First-principles data

[HSE] In2Ga5P7 (Cm), Hf incorporated on the In sublattice (HfIn) (site 2 of 2), 1 in 4 (remark: doubtful: a hybrid seldom loses a moment, so this one has probably kept a false state from its start): calculated widest gap in the density of states around E_F = 1.653 eV, calculated energy of the lowest unoccupied state relative to the highest occupied state = 0.000 eV, M_tot per cell = 0.000 μB, highest spin moment of any atom = 0.000 μB
[v2-sregTM] Hf2PdSb3 (P-4m2): D(E) averaged from about 0.4 eV below to about 0.4 eV above E_F = 0.520 states/eV per atom
[HSE] Sr2SnO4 (P4_2/ncm), Mg incorporated on the Sr sublattice (MgSr), 1 in 8: calculated widest gap in the density of states around E_F = 4.322 eV, calculated energy of the lowest unoccupied state relative to the highest occupied state = 4.322 eV [observed: undoped Sr2SnO4 (Cmce): optical gap 4.6 eV (roughly, at an unstated temperature, by optical absorption)]
[DD-r2SCANH] wolframite-type MgWO4 (P2/c): calculated widest gap in the density of states around E_F = 5.867 eV, calculated energy of the lowest unoccupied state relative to the highest occupied state = 5.867 eV [observed: band gap 4.06 eV (wolframite, direct, optical absorption)]
[r²SCAN] La2Zr2GeO9 (C2/m), neutral Ge-on-Zr antisite (GeZr) (site 1 of 2), 28-atom cell: mean outward displacement of first-shell atoms from the defect site = -0.161 Å, largest displacement magnitude among host-lattice atoms = 0.223 Å
[HSE] SrScP, (100) slab, about 10 Å thick (on the ordered crystal's own axes), with Sn for the outermost Sc: D(E) averaged from about 0.2 eV below to about 0.2 eV above E_F = 0.613 states/eV per atom
[r2SCAN+rVV10] Sn5S6 (C2/m): formation energy per atom = -0.5 eV per atom
[HSE] SrCu3 (R-3m) (remark: doubtful: it includes the strain energy of another functional's geometry): formation energy per atom = -0.1 eV per atom
[BEEF-vdW] InSn (I4_1/amd) (remark: doubtful: it includes the strain energy of another functional's geometry): formation energy per atom = 0.0 eV per atom
[r²SCAN] RuRh4Pt4, (100) slab, about 8 Å thick (on the ordered crystal's own axes), with Co for the outermost Pt: D(E) averaged from about 0.2 eV below to about 0.2 eV above E_F = 1.210 states/eV per atom, spin polarization near the Fermi level = 4.21 %, highest spin moment of any atom = 2.307 μB
[GGA-PBEsol] MnPdP (P4/nmm), (100) surface, 5.4 Å film: specific surface energy = 1.8 J/m2
[r2SCAN+D4] Al2In13Ga9Se24 (P3), far pair: calculated widest gap in the density of states around E_F = 1.008 eV, calculated energy of the lowest unoccupied state relative to the highest occupied state = 1.008 eV